Computed values

Ba₃SiS (space group Pm-3m) | SevenNet-0 (machine-learned potential) | cell volume per atom: 40.7 Å3/atom
2H-Si | DFT-PBE | cell volume per atom: 20.4 Å3/atom; vs observed: Si (Fd-3m): volume 20.02 Å³/atom (300 K, diffraction)